We ran DFT-r2SCAN on β-trisilicon tetranitride (space group P63/m, hexagonal) (uniaxial strain ε = -2% along [0001]) and found that its cell volume per atom is 10.3 A^3/atom. Experiment gives unstrained Si3N4 (P63/m) a volume of 10.40 Å³/atom (295 K, diffraction).

We ran DFT-PBEsol on tetragonal Al3IrRh2 (space group P4/mmm, tetragonal) and found that its bulk elastic modulus is 224 GPa.

We ran DFT-PBEsol on monoclinic Zr4CN2O (space group P2/m, monoclinic) (remark: doubtful: two programs disagree under PBEsol) and found that its formation energy per atom is -1.90 eV atom⁻¹.

We ran DFT-HSE06 on trigonal MoW2GeC4 (space group P3m1, trigonal) (under biaxial strain of +1% in the (11-20) plane) and found that its calculated band-gap energy is 0.00 eV.

When rhombohedral GaRuSr2 (space group R3m, rhombohedral) (+1.5% biaxial strain in (0001), no Poisson relaxation) is calculated with PBEsol+DMFT, the max. long-lived d moment (PM state) is 0.115 μ_B, the maximum instantaneous local moment of a d shell is 1.387 μ_B and the m*/m_band is 1.096.

When cubic GaAuLaCa (space group F-43m, cubic) is calculated with DFT-PBEsol, the formation energy per atom is -0.64 eV atom⁻¹.

We ran DFT-PBEsol on rhombohedral Al2InB2As5 (space group R3m, rhombohedral) and found that its formation energy per atom is 0.05 eV atom⁻¹.

When orthorhombic RbPS3 (space group Immm, orthorhombic) is calculated with DFT-HSE06, the density is 2.370 g/cc, the mean distance to the closest neighbouring atom is 2.324 Å, the cell length a is 7.110 Å, the lattice parameter b is 8.904 Å, the unit-cell edge length c is 9.411 Å and the avg. NN distance at the Rb site (10 neighbors) is 3.680 Å. Experiment gives RbPS3 (Immm) a = 6.953 Å (single crystal, 223 K, single-crystal X-ray diffraction, on the paper's own axes).

When Ga2Al3N5 (space group R3m) (-1.2% biaxial strain in the (0001) plane) is calculated with evGW0@r²SCAN, the calculated band-gap energy is 4.35 eV. Experiment gives Ga2Al3N5 (alloy, P63mc) a band gap of 5.0 eV (film, 10 K, band-edge photoluminescence peak).

When tetragonal PdPt6Ti (space group P4/mmm, tetragonal) (under biaxial strain of +2% in the (001) plane) is calculated with DFT-PBEsol (remark: doubtful), the E_strain is 10.63 meV atom⁻¹.

We ran PET-OMAD-S (machine-learned potential) on hexagonal scandium monotelluride (ScTe) (space group P-6m2, hexagonal) and found that its bulk elastic modulus is 69 GPa.

We ran DFT-r2SCAN on hexagonal Ga3NiPt2Zr3 (space group P-62m, hexagonal) and found that its formation energy per atom is -0.95 eV atom⁻¹.